Calculated properties

Q: What does r²SCAN give for B$_6$HfW$_2$ in #194?
A: The average volume per atom is 9 Å3/atom.

Q: What does r²SCAN+rVV10 give for CoLi$_2$S$_2$ in #119?
A: The ΔH$_f$ is -0.9 eV atom⁻¹.

Q: What does HSE06 give for KLi$_2$PS$_4$ in #121?
A: The calculated direct gap E$_g$^dir is 3.58 eV, the calculated density is 2.04 g/cm^3 and the energy relative to competing phases is -5 meV/atom.

Task: estimate the r²SCAN+D4 result for polonium dioxide (PoO$_2$) in #164.
Answer: total magnetic moment per atom 0.0 μB per atom

Q: What does r²SCAN give for sodium zinc antimonide (NaZnSb) in #129?
A: The ΔH$_f$ is -0.4 eV atom⁻¹.

Task: estimate the r²SCAN+U+rVV10 result for Ba3Cr2WO9 in R-3m.
Answer: ΔH$_f$ -2.8 eV atom⁻¹

Task: estimate the r²SCAN result for Co$_2$CuS$_3$ in #9.
Answer: calculated density 4.32 g/cm^3, energy relative to competing phases 86 meV/atom, cohesive energy (E$_{coh}$) 4.09 eV atom⁻¹ and DOS at the Fermi level 0.59 per eV per atom

Q: What does HSE06 give for Cs$_2$F$_5$Rh in #123?
A: The calculated band gap is 2.6 eV.

Task: estimate the r²SCAN+rVV10 result for Bi$_2$Cl$_4$O$_2$Zn in #115.
Answer: total magnetic moment per atom 0.0 μB per atom

Task: estimate the r²SCAN result for Nb$_2$PdTa$_2$ in #69.
Answer: average volume per atom 17 Å3/atom

Task: estimate the HSE06 result for Ca$_2$O$_6$SiTi in #87.
Answer: calculated direct gap E$_g$^dir 4.35 eV, calculated density 4.16 g/cm^3 and energy relative to competing phases 89 meV/atom

Task: estimate the r²SCAN result for Fe$_7$NPd in #119.
Answer: ΔH$_f$ 0.0 eV atom⁻¹

Task: estimate the r²SCAN result for LiMgHf3F15 in Pm (no spin).
Answer: average volume per atom 16 Å3/atom

Q: What does r²SCAN+D4 give for Cl$_4$Te$_3$Zr$_2$ in #8?
A: The average volume per atom is 29 Å3/atom.

Q: What does r²SCAN+U give for Na2CrReO6 in P21/c?
A: The average volume per atom is 11 Å3/atom.

Task: estimate the r²SCAN result for B$_2$Be$_2$Co$_6$HfTa in #191.
Answer: calculated density 10.06 g/cm^3, energy relative to competing phases 75 meV/atom, cohesive energy (E$_{coh}$) 5.53 eV atom⁻¹ and DOS at the Fermi level 0.48 per eV per atom

Q: What does PBE give for B$_2$Na$_2$S$_5$ in #15?
A: The average volume per atom is 26 Å3/atom.
In experiments on B2Na2S5 (Pnma), the volume is 21.45 Å³/atom (diffraction).

Task: estimate the PBE result for Nb$_3$W in #223.
Answer: G 17 GPa and Young's modulus E 48 GPa

Q: What does HSE06 give for Ag$_5$Cl$_9$Ge$_2$ in #2?
A: The calculated band gap is 2.2 eV.

Task: estimate the r²SCAN result for CuO$_3$Tl in #161.
Answer: calculated density 9.51 g/cm^3 and energy relative to competing phases 71 meV/atom

Task: estimate the r²SCAN+rVV10, Reuss's bound at 300 K result for orthorhombic palladium disulfide in #61.
Answer: r2SCAN Reuss-averaged bulk modulus at room temperature 31 GPa

Task: estimate the r²SCAN result for C$_4$HfMoReSc in #156.
Answer: calculated band gap 0.0 eV

Task: estimate the PBE result for Ir$_7$Li$_5$Mo$_3$ in #156.
Answer: average volume per atom 14 Å3/atom

Task: estimate the PBE result for iron(II) niobate (FeNb$_2$O$_6$) in #136.
Answer: total magnetic moment per atom 0.0 μB per atom